Calculated properties

r2SCAN run on TaNb2VTe8 (tantalum niobium vanadium telluride) in P-1 finished: mean atomic volume = 28.1 Å3/atom
r2SCAN run on zircon (O4SiZr) finished: mean atomic volume = 10.9 Å3/atom; vs measured: volume = 10.99 Å³/atom (diffraction)
r²SCAN+rVV10 run on As2CuIn3Se2 in P-4m2 finished: mean atomic volume = 26.2 Å3/atom
r²SCANh run on Sr2VO4 (strontium vanadium oxide) in I4/mmm finished: mean atomic volume = 13.1 Å3/atom
r²SCAN+rVV10 run on TlIn2GaTe4 (thallium indium gallium telluride) in I222 finished: mean atomic volume = 31.4 Å3/atom
r2SCAN run on SrSm2Al2O7 (strontium samarium aluminum oxide) in I4/mmm finished: mean atomic volume = 11.4 Å3/atom
r²SCAN+rVV10 run on Ba2BrP7 in P2_1/m finished: mean atomic volume = 25.6 Å3/atom
r2SCAN run on intermetallic SrRu2 in Fd-3m finished: mean atomic volume = 19.4 Å3/atom
r2SCAN run on TaNiGe in Pnma finished: mean atomic volume = 14.0 Å3/atom
r²SCAN+rVV10 run on PbSb2O6-type SrSb2O6 in P-31m finished: mean atomic volume = 14.3 Å3/atom; vs measured: volume = 14.35 Å³/atom (294 K, diffraction)
r2SCAN run on Ge3Te4 in Fd-3m finished: mean atomic volume = 30.7 Å3/atom
r²SCAN+rVV10 run on Al2SiTe in I-42d finished: mean atomic volume = 26.2 Å3/atom
r2SCAN run on intermetallic Pd2Au in Immm finished: mean atomic volume = 15.8 Å3/atom
r2SCAN run on intermetallic YMn4Ga4Al4 in I4/mmm finished: mean atomic volume = 15.6 Å3/atom
r2SCAN run on β-BMo finished: mean atomic volume = 10.3 Å3/atom; vs measured: BMo (I41/amd): volume = 10.23 Å³/atom (diffraction)
HSE06 run on AsBaCdF in P4/nmm finished: mean atomic volume = 23.6 Å3/atom
r2SCAN run on intermetallic FeAl3 in P4_2/mnm finished: mean atomic volume = 15.2 Å3/atom
r2SCAN run on Y2AgS (yttrium silver sulfide) in P2_1/m, no spin finished: mean atomic volume = 23.6 Å3/atom
r2SCAN run on O4ScY in Cm finished: mean atomic volume = 11.7 Å3/atom
HSE06 run on Ba4Nb2O9 (barium niobium oxide) in P321 finished: mean atomic volume = 17.2 Å3/atom
r2SCAN run on Ca6PbO8 in Fm-3m finished: mean atomic volume = 14.7 Å3/atom
r2SCAN run on Y3ThAs4 (yttrium thorium arsenide) in Cmmm finished: mean atomic volume = 25.3 Å3/atom
HSE06 run on In2AlP3 (indium aluminum phosphide) in I-4m2 finished: mean atomic volume = 23.8 Å3/atom
r²SCAN+rVV10 run on Ce3SbTe2 in Immm finished: mean atomic volume = 33.2 Å3/atom